Simulation summary

compound & symmetry & theory & result & experiment \\
\hline
Be2Si2P3Sb & C2 & GGA-PBEsol & calculated minimum direct band gap 0.696 eV & - \\
Sc2IrAg & Immm & r²SCAN & a 4.669 Å; unit-cell edge length b 4.673 Å; lattice parameter c 6.584 Å; density ρ 9.015 g/cm^3; average nearest-neighbor distance 2.857 Å; mean bond length at the Ag site for 8-fold coordination 2.857 Å & - \\
Hg2SiSeS3 & P1 & r²SCAN & a 5.508 Å; unit-cell edge length b 5.551 Å; lattice parameter c 6.714 Å; density ρ 5.933 g/cm^3; average nearest-neighbor distance 2.287 Å & - \\
Ag3AuSe2 & R32 & PET-MAD-S 1.6 (machine-learned potential) & formation energy per atom -0.10 eV atom⁻¹ & Ag3AuSe2 (I4132): formation enthalpy = -77.17 kJ/mol, or -0.1333 eV/atom (powder, 298.15 K, EMF of solid-state galvanic cells) \\